* B3 BeSe: B3LYP heat of formation -1.0 eV atom⁻¹
* W in Im3̄m: rVV10 volume 16 Å³ per atom; vs measured: volume 15.85 Å³/atom (diffraction)
* calcium iron antimonide CaFe₄Sb₁₂ in Im3̄: BEEF-vdW m_spin(Fe) 0.69 Bohr magnetons
* SrCd2Sb2 in P-3m1, on the r2SCAN+rVV10 structure: PBE0 calculated E_g (direct) 1.23 eV
* silver iodide AgI in F4̄3m: B3LYP heat of formation -0.5 eV atom⁻¹; vs measured: formation enthalpy -14.91 kcal/mol (zinc blende (γ))
* Pr3Ga3Ge2O10S3 in P-62c: PBEsol volume 15 Å³ per atom
* Nb-Ga compound Nb₅Ga₃ in I4/mcm: AM05 heat of formation -0.4 eV atom⁻¹; vs measured: formation enthalpy -212 kJ/mol (powder, high-temperature direct synthesis calorimetry)
* TbB2 in P6/mmm: vdW-DF2 volume 13 Å³ per atom; vs measured: volume 12.20 Å³/atom (diffraction)
* layered perovskite O₄RuSr₂: vdW-DF2 (remark: in its own antiferromagnetic order) magnetization M 0.0 μ_B/atom
* chalcopyrite CdSiAs2 in I-42d: HSE06+D3 (remark: of the electrons alone, at long wavelengths) index of refraction (n) 3.22, linear birefringence 0.0298
* strontium bismuth oxide SrBi₂O₆ in P3̄1m: BLYP lattice constant a 5.718 Å, cell length c 5.486 Å; vs measured: a = 5.541, c = 5.34 Å (diffraction)
* cesium erbium zinc telluride CsErZnTe₃ in Cmcm: MS2 heat of formation -1.1 eV atom⁻¹
* α-F₂HK: r²SCAN lattice constant a 5.613 Å, cell length c 6.732 Å; vs measured: a = 5.67, c = 6.81 Å (tetragonal)
* cubic Laves phase Co₂Sc: rVV10 lattice constant a 6.909 Å; vs measured: a = 6.921 Å (C15 Cu2Mg type)
* ilmenite-type MgO₃Ti: AM05 elastic stiffness constant C33 263 GPa, elastic stiffness constant C44 78.2 GPa, elastic stiffness constant C66 92.9 GPa
* rocksalt ClRb in Fm3̄m: PBEsol (remark: of the electrons alone, at long wavelengths) index of refraction (n) 1.55, linear birefringence 0.000; vs measured: refractive index 1.465 (at 10000 nm)